Task: estimate the DFT (PBE) result for BaPbTi2O6 [I4mm].
Answer: volume 14.3 Å^3/atom

Q: What does DFT (LDA) give for Na3SbAs2Cl2 [Fmm2] (external pressure of 6 GPa)?
A: The volume is 19.6 Å^3/atom.

Task: estimate the DFT (PBEsol) result for AgTe2Se [I4/mmm].
Answer: volume 24.9 Å^3/atom

Q: What does PET-OMat-S (machine-learned potential) give for MgZnO2 [Pm]?
A: The volume is 12.3 Å^3/atom.

Task: estimate the DFT (PBE) result for HfSeN2S [I-4m2].
Answer: volume 16.0 Å^3/atom

Q: What does DFT (LDA) give for zinc-blende SiGe ((110)-plane biaxial strain: +1.2%)?
A: The volume is 21.0 Å^3/atom.

Task: estimate the DFT (PBEsol) result for Au2PbP2 [Cmcm] ((001)-plane biaxial strain: -1.5%).
Answer: volume 20.2 Å^3/atom
When unstrained Au2PbP2 (Cmcm) is measured, the volume is 20.64 Å³/atom (diffraction).

Q: What does DFT (PBEsol) give for Sr2ScNbO6 [I4/m] (+3% axial strain in the [100] direction)?
A: The volume is 13.1 Å^3/atom.

Task: estimate the DFT (r2SCAN) result for K2AgSbBr6 [Fm-3m] (at 2 GPa).
Answer: volume 32.3 Å^3/atom

Q: What does DFT (r2SCAN) give for HCoS2 [Cmcm]?
A: The volume is 13.7 Å^3/atom.

Task: estimate the SevenNet-0 (machine-learned potential) result for WReO6 [P4/mmm] (-3.6% biaxial strain in the (001) plane).
Answer: volume 13.1 Å^3/atom

Q: What does DFT (PBEsol) give for Cu2CdSnO4 [C2/m] ((001)-plane biaxial strain: -0.75%)?
A: The volume is 13.8 Å^3/atom.

Task: estimate the PBE+D3(BJ) result for MoVSSe3 [P3m1].
Answer: volume 18.8 Å^3/atom

Task: estimate the DFT (PBEsol) result for Ba2STe [R-3m] (-1.5% biaxial strain in the (0001) plane).
Answer: volume 36.0 Å^3/atom

Task: estimate the PBE+D3 result for cubic perovskite CsGeBr3 (external pressure of 0.5 GPa).
Answer: volume 34.2 Å^3/atom

Task: estimate the DFT (PBE) result for Mg2CdZnO4 [P3m1] (P3m1 ordering, 20% unlike pairs).
Answer: volume 13.4 Å^3/atom

Task: estimate the DFT (PBE) result for tetragonal YC2 [I4/mmm].
Answer: volume 14.0 Å^3/atom
Experimentally, YC2 (I4/mmm) has a volume of 13.95 Å³/atom (diffraction).

Q: What does PET-OMat-S (machine-learned potential) give for InAgTe2 [P-421m]?
A: The volume is 29.9 Å^3/atom.
As measured, InAgTe2 (I-42d) has a volume of 33.02 Å³/atom (diffraction).

Q: What does DFT (PBEsol) give for GdCu5 [P6/mmm] (-1% axial strain in the [11-20] direction)?
A: The volume is 14.4 Å^3/atom.
Experimentally, unstrained GdCu5 (P6/mmm) has a volume of 14.93 Å³/atom (diffraction).

Q: What does WC give for 3R-AgRhO2?
A: The volume is 12.7 Å^3/atom.

Q: What does DFT (PBEsol) give for Pb3GeTe4 [P4/mmm]?
A: The volume is 31.6 Å^3/atom.

Task: estimate the DFT (PBE) result for LiAg [R-3m].
Answer: volume 16.6 Å^3/atom
In experiments on LiAg (Pm-3m), the volume is 15.90 Å³/atom (diffraction).

Q: What does DFT (r2SCAN) give for CdZn5O6 [P3m1]?
A: The volume is 12.5 Å^3/atom.

Q: What does rigid-ion Morse (force field) give for orthorhombic SrSnO3 [Pnma]?
A: The volume is 13.4 Å^3/atom.
In experiments on it, the volume is 13.13 Å³/atom (diffraction).